Relaxed structures from a DFT study of interstitial Ta in PbS (Fm-3m)

They can include metastable forms and reference structures, such as a clean host or a free molecule. Learned potentials proposed many of the starting structures, and made any amorphous part.

A periodic cell (Pb64S64Ta, charge +5), relaxed in r2SCAN+rVV10:
129
Lattice="-11.8838 0 11.8838 0 11.8838 11.8838 -11.8838 11.8838 0" pbc="T T T"
Pb -0.002 0.004 0.003
Pb -2.963 2.965 0.007
Pb -5.931 5.933 0.109
Pb -8.919 8.922 0.102
S -5.934 5.938 2.934
S -8.92 8.92 2.927
Pb -2.967 0.005 2.967
S -2.973 2.973 2.974
Pb -0.005 2.966 2.964
Pb -8.93 5.929 3.015
Pb -5.928 8.93 3.016
S -11.883 11.883 2.97
Pb -5.938 0.106 5.939
S -5.941 2.937 5.941
Pb -8.928 3.016 5.925
Pb -11.838 5.93 5.923
Pb -5.94 5.941 5.94
S -2.934 5.939 5.935
Pb -0.107 5.934 5.932
Pb -14.752 8.922 5.935
S -11.927 8.92 5.934
Pb -8.917 8.919 5.937
Pb -3.015 8.93 5.928
Pb -5.93 11.841 5.929
S -14.873 11.868 5.948
Pb -11.905 11.902 5.913
S -8.917 11.925 5.936
Pb -14.837 14.839 5.917
Pb -8.92 14.755 5.934
S -11.868 14.874 5.945
S -8.873 5.978 5.98
S -5.982 8.883 5.981
Pb -8.914 0.106 8.915
S -8.913 2.938 8.913
Pb -5.924 3.017 8.929
Pb -14.745 5.934 8.923
S -11.919 5.938 8.919
Pb -8.913 5.941 8.914
Pb -3.014 5.929 8.931
S -5.979 5.978 8.874
S -14.763 8.935 8.939
Pb -11.837 8.931 8.925
S -8.872 8.882 8.872
Pb -5.938 8.919 8.916
S -2.928 8.92 8.92
Pb -0.102 8.921 8.919
Pb -8.924 11.841 8.924
S -11.865 11.869 8.905
S -5.936 11.924 8.918
S -17.803 11.973 8.935
Pb -14.776 11.96 8.918
Pb -11.957 14.781 8.916
S -8.933 14.771 8.934
Pb -5.933 14.754 8.921
S -14.869 14.872 8.908
S -11.968 17.804 8.936
Pb -17.474 9.265 9.263
Pb -9.259 17.478 9.259
Pb -5.923 5.929 11.839
Pb -8.926 8.931 11.838
S -11.879 2.973 11.88
S -14.875 5.949 11.863
Pb -11.899 5.917 11.9
S -8.919 5.938 11.92
S -11.864 8.907 11.864
S -5.934 8.92 11.926
S -20.789 11.868 11.865
S -14.853 11.884 11.884
Pb -11.899 11.902 11.9
S -8.905 11.868 11.865
Pb -5.913 11.901 11.905
S -2.97 11.883 11.884
Pb -20.82 14.84 11.9
Pb -14.836 14.841 11.901
S -17.83 14.872 11.868
S -11.88 14.855 11.881
S -5.945 14.874 11.867
S -14.871 17.835 11.866
Pb -14.836 20.823 11.901
S -11.866 20.792 11.866
S -17.798 8.936 11.974
Pb -14.774 8.92 11.963
Pb -17.818 11.959 11.961
Pb -8.916 14.78 11.959
Pb -11.955 17.822 11.956
S -8.935 17.803 11.969
Pb -8.922 5.934 14.746
Pb -14.838 5.917 14.839
Pb -11.963 8.921 14.774
S -8.939 8.936 14.763
Pb -5.934 8.922 14.751
Pb -20.824 11.901 14.833
Pb -14.838 11.903 14.838
Pb -8.918 11.961 14.776
Pb -17.821 14.781 14.78
Pb -11.901 14.84 14.837
Pb -5.916 14.839 14.838
S -17.802 17.803 14.769
Pb -14.781 17.823 14.781
Pb -11.901 20.824 14.836
S -11.862 5.95 14.876
S -14.873 8.907 14.873
S -17.832 11.868 14.873
S -11.883 11.884 14.854
S -5.948 11.866 14.874
S -20.792 14.874 14.869
S -14.857 14.856 14.857
S -8.907 14.873 14.869
S -11.865 17.835 14.872
S -14.872 20.792 14.872
Pb -9.263 9.265 17.474
Pb -17.477 17.479 17.478
S -11.975 8.936 17.799
S -14.872 11.868 17.833
Pb -11.961 11.961 17.818
S -8.935 11.973 17.802
S -17.804 14.771 17.804
Pb -14.779 14.781 17.821
S -11.868 14.872 17.831
S -14.767 17.803 17.802
S -20.651 17.982 17.969
S -17.975 20.653 17.974
Ta -19.311 19.314 19.311
S -20.647 20.654 20.646
S -17.969 17.981 20.652
Pb -14.832 11.901 20.825
S -11.864 11.867 20.789
Pb -11.899 14.839 20.821
S -14.869 14.874 20.792

A periodic cell (Pb27S27Ta, charge +5), relaxed in HSE06:
55
Lattice="8.9129 0 -8.9129 0 8.9129 -8.9129 8.9129 8.9129 0" pbc="T T T"
S 8.896 8.906 -14.849
S 12.017 12.091 -14.728
S 14.697 14.706 -14.7
Ta 13.37 13.363 -13.37
S 14.727 12.096 -12.009
S 12.046 14.707 -12.037
S 9.005 5.932 -11.895
Pb 11.877 5.948 -11.877
S 11.89 8.813 -11.89
Pb 8.924 8.91 -11.878
S 5.958 9.036 -11.868
Pb 5.968 11.876 -11.857
S 8.869 11.884 -11.876
Pb 11.568 11.533 -11.572
Pb 6.283 6.298 -11.546
S 11.896 5.93 -8.999
S 5.949 11.883 -8.954
S 8.912 2.957 -8.915
Pb 8.914 5.943 -8.912
Pb 2.939 5.963 -8.855
S 2.977 8.905 -8.932
Pb 5.947 8.911 -8.903
S 8.911 8.883 -8.916
Pb 11.882 8.909 -8.923
S 14.845 8.908 -8.896
Pb 8.912 11.881 -8.913
S 11.874 11.878 -8.874
S 8.914 14.827 -8.913
Pb 8.914 17.813 -8.912
Pb 5.971 2.934 -8.835
S 5.931 5.931 -8.825
Pb 11.547 6.293 -6.278
Pb 6.258 11.532 -6.258
Pb 5.955 0.043 -5.953
S 5.972 2.896 -5.972
Pb 8.83 2.93 -5.974
Pb 0.058 5.964 -5.974
S 2.899 6.029 -6.011
Pb 2.934 8.846 -5.978
S 11.865 9.027 -5.963
S 8.955 11.879 -5.952
Pb 11.855 11.871 -5.97
Pb 5.949 5.949 -5.95
S 8.824 5.932 -5.931
S 5.936 8.813 -5.936
Pb 8.903 8.91 -5.945
Pb 2.961 0.044 -2.959
S 8.929 8.909 -2.981
Pb 0.08 2.934 -2.944
S 2.939 2.896 -2.945
S 6.017 6.038 -2.902
Pb 8.857 5.968 -2.937
Pb 5.979 8.854 -2.936
Pb 2.939 2.931 -0.085
Pb 5.976 5.966 -0.058

A periodic cell (Pb27S27Ta, charge +4, net moment 1 μB), relaxed in HSE06:
55
Lattice="8.9129 0 -8.9129 0 8.9129 -8.9129 8.9129 8.9129 0" pbc="T T T"
S 8.903 8.914 -14.848
S 12.033 12.114 -14.707
S 14.716 14.733 -14.704
Ta 13.382 13.419 -13.357
S 14.716 12.1 -12.015
S 12.04 14.731 -12.019
S 9.038 5.933 -11.911
S 11.89 8.815 -11.888
Pb 8.924 8.904 -11.886
S 5.95 9.039 -11.875
Pb 5.968 11.872 -11.861
S 8.861 11.873 -11.878
Pb 11.564 11.538 -11.571
Pb 6.311 6.293 -11.518
S 11.899 5.931 -9.017
S 5.948 11.871 -8.967
S 8.911 2.98 -8.916
Pb 2.946 5.949 -8.861
Pb 8.91 5.964 -8.917
S 2.979 8.917 -8.926
Pb 5.94 8.901 -8.902
S 8.917 8.93 -8.911
Pb 11.884 8.901 -8.931
S 14.852 8.919 -8.901
Pb 8.914 11.89 -8.914
S 11.874 11.868 -8.864
S 8.912 14.846 -8.914
Pb 8.907 17.798 -8.918
Pb 5.975 2.927 -8.828
S 5.918 5.929 -8.793
Pb 11.523 6.283 -6.303
Pb 6.254 11.537 -6.258
Pb 5.946 0.033 -5.958
S 5.972 2.876 -5.971
Pb 8.825 2.926 -5.977
Pb 0.051 5.952 -5.967
S 2.893 6.03 -6.015
Pb 2.927 8.831 -5.984
S 11.872 9.031 -5.957
S 8.966 11.868 -5.954
Pb 11.857 11.863 -5.974
Pb 5.936 5.936 -5.937
S 8.806 5.93 -5.929
S 5.94 8.81 -5.935
Pb 8.894 8.901 -5.945
Pb 2.957 0.032 -2.969
Pb 2.98 5.941 -2.975
Pb 8.86 5.95 -2.953
S 8.926 8.921 -2.975
Pb 0.082 2.93 -2.939
S 2.941 2.879 -2.944
S 6.027 6.035 -2.891
Pb 5.974 8.831 -2.939
Pb 2.934 2.928 -0.085
Pb 5.96 5.953 -0.055

A periodic cell (Pb27S27Ta, charge +3), relaxed in HSE06 with forces of up to 0.18 eV/Å left:
55
Lattice="8.9129 0 -8.9129 0 8.9129 -8.9129 8.9129 8.9129 0" pbc="T T T"
S 8.921 8.907 -14.853
Pb 14.869 17.783 -14.874
S 12.02 12.101 -14.728
S 14.71 14.616 -14.698
Ta 13.246 13.432 -13.254
S 14.728 12.097 -12.036
S 11.968 14.814 -11.955
S 9.024 5.959 -11.909
S 11.948 8.806 -11.932
Pb 8.93 8.918 -11.886
S 5.979 9.049 -11.902
Pb 5.956 11.892 -11.879
S 8.835 11.909 -11.902
Pb 6.292 6.295 -11.526
Pb 11.538 11.513 -11.548
S 11.926 5.954 -9.012
S 5.949 11.858 -8.997
S 8.927 3.008 -8.933
Pb 8.912 5.98 -8.905
S 2.989 8.934 -8.939
Pb 5.95 8.897 -8.89
Pb 11.887 8.91 -8.936
S 14.856 8.918 -8.918
S 8.911 8.96 -8.906
Pb 8.915 11.889 -8.913
Pb 5.963 14.847 -8.909
S 8.94 14.859 -8.93
Pb 8.924 17.795 -8.933
Pb 5.989 2.915 -8.841
Pb 2.962 5.942 -8.85
S 5.941 5.921 -8.784
S 11.898 11.9 -8.848
Pb 11.523 6.287 -6.293
Pb 6.266 11.591 -6.252
S 6 2.791 -6.004
Pb 8.833 2.912 -5.987
S 2.859 6.028 -6.016
Pb 2.937 8.827 -5.975
S 5.954 8.78 -5.953
S 11.904 9.034 -5.982
S 9.007 11.845 -5.963
Pb 11.882 11.882 -5.959
Pb 8.903 14.847 -5.965
Pb 5.913 5.915 -5.908
S 8.79 5.912 -5.928
Pb 8.887 8.892 -5.949
Pb 2.954 0.055 -2.968
Pb 2.99 5.936 -2.986
Pb 8.846 5.942 -2.971
S 8.947 8.936 -2.989
S 2.93 2.889 -2.94
Pb 0.051 2.95 -2.942
S 6.021 6.043 -2.854
Pb 5.97 8.838 -2.948
Pb 2.941 2.945 -0.071

A periodic cell (Pb27S27Ta, charge +2, net moment 1 μB), relaxed in HSE06 with forces of up to 0.10 eV/Å left:
55
Lattice="8.9129 0 -8.9129 0 8.9129 -8.9129 8.9129 8.9129 0" pbc="T T T"
Pb 14.87 14.867 -17.798
Pb 17.798 14.874 -14.872
Pb 14.885 17.784 -14.889
S 8.915 8.907 -14.825
S 11.939 11.947 -14.749
S 14.585 14.387 -14.606
Ta 12.957 13.17 -12.981
S 12.095 8.676 -12.066
S 14.739 11.977 -11.956
S 8.681 12.068 -11.999
Pb 8.922 2.985 -11.872
S 9.039 6.068 -11.894
S 6.057 9.008 -11.88
Pb 8.942 8.997 -11.846
S 11.875 14.806 -11.846
Pb 6.255 6.202 -11.706
Pb 11.359 11.325 -11.383
S 8.957 2.945 -8.954
S 11.913 6.059 -9.027
S 2.963 8.987 -8.984
S 6.017 11.885 -8.992
Pb 5.962 2.932 -8.868
Pb 11.872 2.974 -8.92
Pb 8.897 5.941 -8.897
Pb 5.944 8.893 -8.905
S 8.862 8.851 -8.858
S 14.826 8.914 -8.912
Pb 11.848 8.988 -8.949
Pb 8.934 11.854 -8.934
S 8.954 14.803 -8.941
S 5.98 5.932 -8.847
Pb 2.952 5.968 -8.813
S 12 12.047 -8.704
Pb 11.698 6.197 -6.248
Pb 6.185 11.646 -6.179
S 6.004 2.721 -6.012
Pb 8.861 2.934 -5.965
Pb 5.964 5.909 -5.958
S 8.832 5.925 -5.965
S 2.814 5.999 -5.993
S 5.952 8.678 -5.953
Pb 2.961 8.866 -5.954
S 11.883 8.989 -6.047
S 8.991 11.873 -6.018
Pb 2.972 2.99 -5.919
Pb 8.902 8.893 -5.947
Pb 5.908 2.994 -2.974
Pb 3.013 5.912 -3.009
Pb 8.818 5.971 -2.954
Pb 5.958 8.873 -2.966
S 9.001 8.994 -2.966
Pb 2.942 0.102 -2.945
S 2.865 2.884 -2.873
S 6.006 6.017 -2.825
Pb 0.014 0.015 -0.016

A periodic cell (Pb27S27Ta, charge +1, net moment 2 μB), relaxed in HSE06:
55
Lattice="8.9129 0 -8.9129 0 8.9129 -8.9129 8.9129 8.9129 0" pbc="T T T"
Pb 14.877 14.864 -17.782
Pb 17.772 14.865 -14.889
Pb 14.867 17.765 -14.88
S 8.93 8.928 -14.815
S 11.928 11.974 -14.735
S 14.575 14.433 -14.569
Ta 12.964 13.198 -12.974
S 12.105 8.667 -12.085
S 8.678 12.032 -12.01
Pb 8.926 2.985 -11.876
S 9.069 6.04 -11.933
S 6.044 9.011 -11.894
Pb 8.941 8.985 -11.86
S 14.731 12.003 -11.913
S 11.875 14.826 -11.835
Pb 6.28 6.183 -11.643
Pb 11.371 11.306 -11.388
S 8.981 2.954 -8.97
S 11.934 6.042 -9.046
S 2.968 8.981 -8.985
Pb 11.839 8.986 -8.964
S 6.035 11.875 -8.981
Pb 8.941 11.856 -8.955
S 8.971 14.817 -8.963
Pb 5.963 2.938 -8.85
Pb 8.907 5.941 -8.914
Pb 5.941 8.882 -8.903
S 14.825 8.933 -8.92
S 5.975 5.935 -8.788
Pb 2.968 5.954 -8.806
S 8.86 8.885 -8.848
S 12.021 12.023 -8.692
Pb 11.651 6.195 -6.283
Pb 6.176 11.666 -6.184
S 5.998 2.722 -5.992
Pb 8.845 2.938 -5.973
S 8.8 5.932 -5.974
S 2.8 6.009 -5.995
S 5.969 8.713 -5.962
Pb 2.945 8.852 -5.972
Pb 8.89 8.882 -5.957
S 11.903 8.999 -6.039
S 8.983 11.874 -6.029
Pb 2.972 2.988 -5.923
Pb 5.933 5.922 -5.926
Pb 2.939 0.101 -2.951
Pb 5.908 2.988 -2.982
Pb 3.023 5.891 -3.021
Pb 8.813 5.959 -2.978
Pb 5.968 8.86 -2.961
S 8.999 8.985 -2.955
S 2.861 2.875 -2.867
S 6.016 6.024 -2.797
Pb 2.955 2.972 -0.022
Pb 8.929 8.908 -0.034

A periodic cell (Pb27S27Ta, charge +1), relaxed in HSE06:
55
Lattice="8.9129 0 -8.9129 0 8.9129 -8.9129 8.9129 8.9129 0" pbc="T T T"
Pb 11.892 11.9 -17.8
Pb 14.871 14.862 -17.788
Pb 17.79 14.86 -14.874
Pb 14.878 17.779 -14.905
S 8.91 8.897 -14.822
S 11.942 11.913 -14.74
S 14.519 14.382 -14.633
Ta 12.901 13.208 -12.986
S 12.09 8.691 -12.078
S 14.721 12.006 -12.047
S 8.659 12.055 -11.991
Pb 8.914 3 -11.867
S 9.059 6.073 -11.863
S 6.06 9.017 -11.873
Pb 8.942 8.995 -11.851
S 11.862 14.85 -11.825
Pb 6.274 6.203 -11.702
Pb 11.349 11.339 -11.4
S 11.982 6.046 -9.095
S 2.972 8.976 -8.995
S 6.013 11.905 -9.038
Pb 5.971 2.934 -8.872
S 8.947 2.923 -8.942
S 6.029 5.948 -8.856
Pb 8.933 5.938 -8.874
S 8.868 8.849 -8.852
Pb 5.947 8.902 -8.901
S 14.836 8.924 -8.911
Pb 11.858 8.99 -8.941
Pb 8.957 11.865 -8.932
S 8.989 14.786 -8.934
Pb 2.96 5.955 -8.809
S 12.001 12.017 -8.67
Pb 11.655 6.143 -6.257
S 6.038 2.708 -6.07
Pb 6.165 11.665 -6.149
Pb 8.864 2.937 -5.965
S 2.759 6.007 -6.008
Pb 2.961 8.859 -5.97
S 11.897 8.948 -6.036
S 9.035 11.864 -6.022
Pb 2.983 3.008 -5.889
Pb 5.943 5.897 -5.929
S 8.755 5.915 -5.931
S 5.944 8.642 -5.937
Pb 8.915 8.893 -5.945
Pb 2.942 0.12 -2.951
Pb 5.886 3.013 -2.973
Pb 3.052 5.891 -3.021
Pb 5.953 8.887 -2.983
S 8.999 9.003 -2.96
Pb 8.821 5.968 -2.945
S 2.831 2.898 -2.826
S 6.018 6.05 -2.82
Pb 0.027 0.016 -0.016

A periodic cell (Pb27S27Ta, charge +2, net moment 3 μB), relaxed in HSE06 with forces of up to 0.10 eV/Å left:
55
Lattice="8.9129 0 -8.9129 0 8.9129 -8.9129 8.9129 8.9129 0" pbc="T T T"
S 8.939 8.899 -14.852
Pb 17.804 14.852 -14.869
Pb 14.84 17.773 -14.869
S 12.049 12.048 -14.769
S 14.722 14.61 -14.754
Ta 13.131 13.59 -13.178
S 14.727 12.098 -12.039
S 9.066 5.941 -11.909
S 11.942 8.792 -11.9
Pb 8.904 8.915 -11.908
S 5.997 9.029 -11.897
S 8.843 11.88 -11.893
S 11.879 14.946 -11.834
Pb 6.294 6.18 -11.58
Pb 11.621 11.522 -11.642
S 11.986 5.946 -9.034
S 5.977 11.85 -9.015
Pb 5.963 2.93 -8.877
S 8.939 2.971 -8.921
Pb 8.905 5.942 -8.903
S 3.008 8.906 -8.923
Pb 5.945 8.902 -8.911
S 8.941 8.912 -8.905
Pb 11.884 8.908 -8.933
S 14.883 8.907 -8.913
Pb 8.919 11.874 -8.927
S 11.91 11.877 -8.866
S 8.993 14.836 -8.937
Pb 5.958 14.854 -8.901
Pb 2.961 5.942 -8.805
S 5.995 5.912 -8.793
Pb 11.532 6.195 -6.31
Pb 6.156 11.67 -6.175
S 6.014 2.799 -6.017
Pb 8.868 2.924 -5.973
S 2.856 6.038 -5.969
Pb 2.938 8.907 -5.983
Pb 8.875 8.895 -5.97
S 11.923 9.001 -5.962
S 9.008 11.847 -5.959
Pb 11.868 11.874 -5.959
Pb 5.897 5.91 -5.912
S 8.756 5.903 -5.928
S 5.968 8.77 -5.948
Pb 2.943 0.101 -2.976
Pb 0.008 2.967 -2.962
Pb 5.941 2.971 -2.977
Pb 3.023 5.894 -3.025
Pb 8.811 5.948 -2.974
Pb 5.957 8.912 -2.964
S 8.96 8.908 -2.977
S 2.921 2.932 -2.941
S 6.002 6.07 -2.868
Pb 2.959 2.958 -0.005
Pb 8.914 8.894 -0.028

A periodic cell (Pb27S27Ta, charge +2, net moment 1 μB), relaxed in HSE06:
55
Lattice="8.9129 0 -8.9129 0 8.9129 -8.9129 8.9129 8.9129 0" pbc="T T T"
S 8.967 8.873 -14.833
S 11.983 12.022 -14.811
S 14.723 14.771 -14.786
Ta 13.019 13.732 -13.539
S 14.621 12.211 -12.195
S 11.881 14.919 -11.961
Pb 8.897 8.913 -11.879
Pb 8.926 2.949 -11.841
S 9.05 5.928 -11.794
S 11.927 8.824 -11.833
S 5.989 9.027 -11.849
Pb 5.989 11.85 -11.842
S 8.871 11.847 -11.844
Pb 6.298 6.108 -11.557
Pb 11.713 11.564 -11.646
S 12.132 5.862 -9.159
S 5.971 11.857 -9.008
Pb 5.977 14.843 -8.955
Pb 6.006 2.924 -8.867
S 8.967 2.992 -8.869
Pb 11.878 8.85 -8.928
S 3.004 8.901 -8.878
Pb 5.941 8.896 -8.927
S 14.87 8.909 -8.881
S 8.924 8.969 -8.922
S 11.92 11.819 -8.893
Pb 8.936 11.882 -8.906
Pb 8.923 17.801 -8.907
Pb 2.97 5.941 -8.834
S 6.053 5.92 -8.791
Pb 8.994 6.014 -8.821
S 9.029 14.848 -8.822
Pb 11.322 6.336 -6.476
Pb 6.196 11.586 -6.128
S 5.981 2.844 -6.048
S 2.852 6.003 -6.014
Pb 8.885 8.837 -5.952
Pb 2.926 8.851 -5.991
Pb 14.831 8.884 -5.958
Pb 11.869 11.841 -5.958
Pb 8.852 2.918 -5.945
Pb 5.873 5.871 -5.906
S 6.007 8.788 -5.911
S 11.977 9.044 -5.884
S 8.992 11.783 -5.909
Pb 8.928 14.827 -5.936
S 8.622 5.827 -5.727
Pb 2.959 0.076 -2.995
S 2.902 2.928 -2.971
Pb 3.008 5.901 -3.018
Pb 5.966 8.919 -2.965
S 8.954 8.911 -2.97
Pb 8.805 5.937 -2.933
S 5.991 6.103 -2.899
Pb 2.975 2.962 -0.059

A periodic cell (Pb27S27Ta, charge +5), relaxed in DD-RSH-CAM:
55
Lattice="8.9129 0 -8.9129 0 8.9129 -8.9129 8.9129 8.9129 0" pbc="T T T"
S 8.895 8.905 -14.848
S 12.011 12.092 -14.735
S 14.696 14.708 -14.7
Ta 13.37 13.356 -13.37
S 14.732 12.097 -12.002
S 12.046 14.709 -12.037
S 9.008 5.93 -11.896
Pb 11.879 5.944 -11.877
S 11.893 8.81 -11.893
Pb 8.925 8.91 -11.877
S 5.957 9.041 -11.868
Pb 5.967 11.88 -11.859
S 8.87 11.887 -11.875
Pb 11.573 11.537 -11.579
Pb 6.279 6.292 -11.55
S 11.897 5.928 -9.001
S 5.95 11.887 -8.955
S 8.912 2.959 -8.915
Pb 8.914 5.944 -8.912
Pb 2.944 5.963 -8.858
S 2.978 8.904 -8.933
Pb 5.949 8.911 -8.902
S 8.911 8.881 -8.916
Pb 11.881 8.909 -8.924
S 14.844 8.907 -8.896
Pb 8.912 11.876 -8.913
S 11.873 11.881 -8.874
S 8.914 14.826 -8.913
Pb 8.914 17.816 -8.912
Pb 5.972 2.935 -8.835
S 5.93 5.929 -8.822
Pb 11.551 6.286 -6.273
Pb 6.251 11.537 -6.252
Pb 5.954 0.04 -5.951
S 5.966 2.896 -5.967
Pb 8.83 2.932 -5.975
Pb 0.055 5.963 -5.97
S 2.898 6.03 -6.012
Pb 2.934 8.85 -5.979
S 11.865 9.032 -5.963
S 8.955 11.881 -5.954
Pb 11.857 11.874 -5.968
Pb 5.948 5.944 -5.948
S 8.822 5.93 -5.929
S 5.934 8.809 -5.934
Pb 8.902 8.909 -5.947
Pb 2.962 0.04 -2.96
S 2.944 2.896 -2.951
S 8.929 8.909 -2.982
Pb 0.079 2.936 -2.943
S 6.018 6.039 -2.901
Pb 8.859 5.967 -2.942
Pb 5.98 8.857 -2.935
Pb 2.938 2.932 -0.085
Pb 5.971 5.965 -0.055

A periodic cell (Pb27S27Ta, charge +4, net moment 1 μB), relaxed in DD-RSH-CAM:
55
Lattice="8.9129 0 -8.9129 0 8.9129 -8.9129 8.9129 8.9129 0" pbc="T T T"
S 8.901 8.915 -14.846
S 12.023 12.109 -14.719
S 14.713 14.731 -14.703
Ta 13.378 13.404 -13.362
S 14.723 12.1 -12.008
S 12.042 14.731 -12.021
S 9.036 5.931 -11.908
S 11.895 8.811 -11.892
Pb 8.924 8.905 -11.886
S 5.951 9.042 -11.874
Pb 5.964 11.879 -11.864
S 8.865 11.878 -11.88
Pb 11.568 11.537 -11.574
Pb 6.307 6.293 -11.522
S 11.902 5.928 -9.018
S 5.945 11.877 -8.963
S 8.911 2.982 -8.915
Pb 2.949 5.95 -8.868
Pb 8.912 5.963 -8.914
S 2.98 8.917 -8.928
Pb 5.94 8.903 -8.902
S 8.917 8.93 -8.911
Pb 11.883 8.901 -8.931
S 14.849 8.919 -8.897
Pb 8.914 11.89 -8.914
S 11.876 11.873 -8.867
S 8.914 14.845 -8.913
Pb 8.907 17.801 -8.918
Pb 5.976 2.93 -8.834
S 5.921 5.928 -8.795
Pb 11.526 6.283 -6.299
Pb 6.251 11.536 -6.254
Pb 5.943 0.023 -5.953
S 5.968 2.874 -5.968
Pb 8.829 2.927 -5.978
Pb 0.044 5.952 -5.964
S 2.891 6.03 -6.016
Pb 2.927 8.837 -5.984
S 11.872 9.033 -5.957
S 8.961 11.872 -5.952
Pb 11.86 11.87 -5.969
Pb 5.93 5.93 -5.931
S 8.805 5.927 -5.926
S 5.936 8.807 -5.93
Pb 8.895 8.901 -5.945
Pb 2.961 0.024 -2.972
Pb 2.986 5.933 -2.98
Pb 8.867 5.952 -2.954
S 8.928 8.921 -2.978
Pb 0.078 2.933 -2.938
S 2.944 2.878 -2.949
S 6.028 6.037 -2.891
Pb 5.974 8.84 -2.94
Pb 2.933 2.929 -0.083
Pb 5.959 5.953 -0.049

A periodic cell (Pb27S27Ta, charge +3), relaxed in DD-RSH-CAM:
55
Lattice="8.9129 0 -8.9129 0 8.9129 -8.9129 8.9129 8.9129 0" pbc="T T T"
S 8.912 8.91 -14.855
Pb 14.862 17.786 -14.865
S 12.018 12.102 -14.726
S 14.703 14.633 -14.691
Ta 13.266 13.421 -13.275
S 14.722 12.102 -12.032
S 11.986 14.803 -11.969
S 9.024 5.952 -11.912
S 11.94 8.808 -11.926
Pb 8.92 8.913 -11.888
S 5.975 9.044 -11.902
Pb 5.961 11.881 -11.877
S 8.848 11.903 -11.902
Pb 11.542 11.513 -11.55
Pb 6.299 6.299 -11.52
S 11.924 5.948 -9.014
S 5.947 11.862 -8.987
S 8.928 3.007 -8.933
Pb 8.908 5.981 -8.909
S 2.985 8.935 -8.941
Pb 5.947 8.892 -8.9
Pb 11.891 8.91 -8.929
S 14.857 8.923 -8.91
S 8.913 8.964 -8.907
Pb 8.919 11.894 -8.915
S 11.895 11.896 -8.86
Pb 5.961 14.852 -8.912
S 8.936 14.86 -8.923
Pb 8.921 17.799 -8.929
Pb 5.988 2.924 -8.84
Pb 2.968 5.942 -8.847
S 5.939 5.92 -8.786
Pb 11.521 6.289 -6.295
Pb 6.257 11.584 -6.242
S 5.987 2.799 -5.993
Pb 8.832 2.917 -5.985
S 2.869 6.021 -6.004
Pb 2.935 8.828 -5.978
S 11.902 9.029 -5.981
S 8.996 11.849 -5.962
Pb 11.881 11.876 -5.963
Pb 8.91 14.851 -5.959
Pb 5.919 5.91 -5.921
S 8.791 5.91 -5.927
S 5.949 8.778 -5.947
Pb 8.896 8.89 -5.946
Pb 2.968 0.056 -2.98
S 2.941 2.896 -2.952
Pb 2.98 5.936 -2.982
Pb 8.847 5.942 -2.971
S 8.947 8.937 -2.987
Pb 0.053 2.955 -2.942
S 6.009 6.037 -2.867
Pb 5.972 8.844 -2.945
Pb 2.942 2.945 -0.072

A periodic cell (Pb27S27Ta, charge +2, net moment 1 μB), relaxed in DD-RSH-CAM:
55
Lattice="8.9129 0 -8.9129 0 8.9129 -8.9129 8.9129 8.9129 0" pbc="T T T"
Pb 14.873 14.859 -17.791
Pb 17.792 14.864 -14.873
Pb 14.881 17.772 -14.885
S 8.914 8.9 -14.829
S 11.947 11.968 -14.742
S 14.603 14.399 -14.626
Ta 13 13.217 -13.02
S 12.08 8.695 -12.049
S 14.732 11.991 -11.964
S 8.703 12.052 -11.979
S 9.028 6.053 -11.9
S 6.041 9.008 -11.885
Pb 8.93 8.985 -11.857
S 11.883 14.815 -11.857
Pb 6.261 6.22 -11.68
Pb 11.38 11.353 -11.403
S 11.921 6.044 -9.015
S 2.975 8.972 -8.972
S 6.004 11.883 -8.993
Pb 5.969 2.926 -8.857
S 8.95 2.954 -8.947
Pb 8.901 5.944 -8.9
Pb 5.946 8.895 -8.902
S 8.868 8.866 -8.864
S 14.83 8.908 -8.912
Pb 11.859 8.977 -8.937
Pb 8.926 11.866 -8.922
S 8.951 14.808 -8.936
S 5.978 5.928 -8.845
Pb 2.952 5.969 -8.807
S 11.982 12.029 -8.725
Pb 11.668 6.212 -6.256
Pb 6.181 11.639 -6.176
S 6 2.723 -6.012
Pb 8.849 2.929 -5.969
S 8.827 5.921 -5.963
S 2.825 5.999 -5.979
S 5.949 8.67 -5.952
Pb 2.96 8.854 -5.961
S 11.888 8.985 -6.033
S 8.989 11.872 -6.006
Pb 2.968 2.983 -5.925
Pb 5.953 5.9 -5.945
Pb 8.898 8.894 -5.946
Pb 0.022 2.977 -2.956
Pb 5.914 2.991 -2.973
Pb 3.007 5.91 -3.001
Pb 8.814 5.975 -2.954
Pb 5.965 8.863 -2.968
S 8.988 8.982 -2.976
Pb 2.936 0.111 -2.942
S 2.879 2.892 -2.889
S 5.993 6.019 -2.837
Pb 0.02 0.013 -0.023
Pb 2.957 2.967 -0.019

A periodic cell (Pb27S27Ta, charge +1), relaxed in DD-RSH-CAM:
55
Lattice="8.9129 0 -8.9129 0 8.9129 -8.9129 8.9129 8.9129 0" pbc="T T T"
Pb 14.873 14.86 -17.771
Pb 17.76 14.86 -14.884
Pb 14.862 17.743 -14.872
S 8.925 8.921 -14.825
S 11.931 11.98 -14.724
S 14.6 14.441 -14.591
Ta 12.993 13.241 -13.008
S 12.09 8.676 -12.071
S 8.695 12.016 -11.993
Pb 8.908 2.986 -11.881
S 9.069 6.028 -11.932
S 6.036 9.019 -11.894
Pb 8.941 8.979 -11.87
S 14.722 12.017 -11.916
S 11.881 14.839 -11.837
Pb 6.269 6.188 -11.634
Pb 11.404 11.335 -11.421
S 8.974 2.963 -8.966
S 11.93 6.03 -9.043
S 2.967 8.97 -8.981
Pb 11.85 8.982 -8.963
S 6.022 11.872 -8.979
S 8.971 14.828 -8.963
Pb 5.964 2.933 -8.86
Pb 11.873 2.971 -8.919
Pb 8.909 5.945 -8.916
Pb 5.943 8.885 -8.904
S 8.867 8.9 -8.857
S 14.832 8.927 -8.916
Pb 8.932 11.865 -8.946
S 5.975 5.927 -8.782
Pb 2.97 5.952 -8.816
S 12.002 12.009 -8.707
Pb 11.644 6.203 -6.271
Pb 6.166 11.65 -6.173
S 5.998 2.716 -5.994
Pb 8.851 2.933 -5.976
S 8.798 5.924 -5.976
S 2.801 6.012 -5.997
S 5.964 8.702 -5.957
Pb 2.943 8.857 -5.977
Pb 8.891 8.885 -5.957
S 11.903 9.008 -6.032
S 8.982 11.871 -6.016
Pb 2.973 2.989 -5.92
Pb 5.919 5.9 -5.911
Pb 2.951 0.09 -2.964
Pb 5.904 2.99 -2.983
Pb 3.029 5.883 -3.027
Pb 8.822 5.959 -2.98
Pb 5.971 8.868 -2.958
S 8.993 8.976 -2.955
S 2.86 2.878 -2.867
S 6.021 6.03 -2.795
Pb 8.926 8.908 -0.031
